Computed values

compound & space group & system & method & atomic volume [Å³ per atom] & experiment \\
\hline
A15 GeV$_{3}$ & Pm$\bar{3}$n, No. 223 & -4.5% isotropic strain within the (001) plane & LDA & 12.1 & unstrained GeV3 (Pm-3n): volume = 13.48 Å³/atom (diffraction) \\